IrTaO4 in I41md by HSE06 -> calculated minimum direct band gap 2.514 eV
Rb4HClBr2 in P2/m, monoclinic, -1% uniaxial strain along [001] by DD-r²SCANH -> calculated minimum direct band gap 6.665 eV
GeS in P3m1, -1% biaxial strain in the (0001) plane by rev-vdW-DF2 -> calculated minimum direct band gap 1.542 eV; vs measured: unstrained GeS (Pnma): smallest direct gap = 1.6 eV (single crystal, room-temperature absorption)
InGa5As6 in P3m1, trigonal by revPBE0 -> calculated minimum direct band gap 1.454 eV
ScGaN2 in R-3m, rhombohedral, -2% uniaxial strain along [0001] by DD-RSH-CAM -> calculated minimum direct band gap 4.236 eV
Li5HBr3F in Cm, monoclinic by HSE06 -> calculated minimum direct band gap 5.333 eV
LaHfNbO6 in P-31c, trigonal, +0.5% biaxial strain in the (0001) plane by HSE06 -> calculated minimum direct band gap 5.387 eV
Xe in P63/mmc, hexagonal, at 1.5 GPa by rVV10 -> calculated minimum direct band gap 5.894 eV; vs measured: Xe (solid, Fm-3m) at ambient pressure: band gap = 9.3 eV (55 K)